Computed values

According to r2SCAN+rVV10, ordered Mg0.5Zn0.5Te in Pmn21 has a V/N of 30.7 Å³ per atom.
At the vdW-DF-cx level, HLiPt in P4/mmm shows a V/N of 9.6 Å³ per atom.
In the lab, O6P2Zn (C2/c) shows a volume of 11.31 Å³/atom (diffraction). At the r2SCAN level, α-O6P2Zn shows a V/N of 11.4 Å³ per atom.
At the PBEsol level, Li5MgSi2 in P-4m2 shows a V/N of 15.1 Å³ per atom.
According to r2SCAN+rVV10, Br3LuSe2W in P-3 has a V/N of 27.1 Å³ per atom.
According to HSE06, C2InO6Rb in C2/c has a V/N of 13.7 Å³ per atom.
At the r2SCAN level, As4H7O18TaTi in P1 shows a V/N of 11.0 Å³ per atom.
According to r2SCAN+rVV10, Ga2Mg2N in P-3m1 has a V/N of 15.6 Å³ per atom.
At the r2SCAN+rVV10 level, KNaAs2H4 in C2/c shows a V/N of 18.1 Å³ per atom.
At the r2SCAN level, ZnGa2P3H3Se in Cmc21 shows a V/N of 17.7 Å³ per atom.
According to r2SCAN, GeO8TiZr2 in Cmm2 has a V/N of 11.3 Å³ per atom.
Experiment gives Hg2GeSe4 (I-4) a volume of 25.87 Å³/atom (150 K, diffraction). According to r2SCAN+rVV10, Hg2GeSe4 in Pc has a V/N of 26.5 Å³ per atom.
At the r2SCAN level, ScSiB3O8 in P21/c shows a V/N of 8.9 Å³ per atom.
According to r2SCAN, AgBe2Te4Tl in I-4 has a V/N of 28.1 Å³ per atom.
At the r2SCAN level, B2CU in R-3m shows a V/N of 11.3 Å³ per atom.
According to r2SCAN, GeNbRh in Pnma has a V/N of 15.4 Å³ per atom.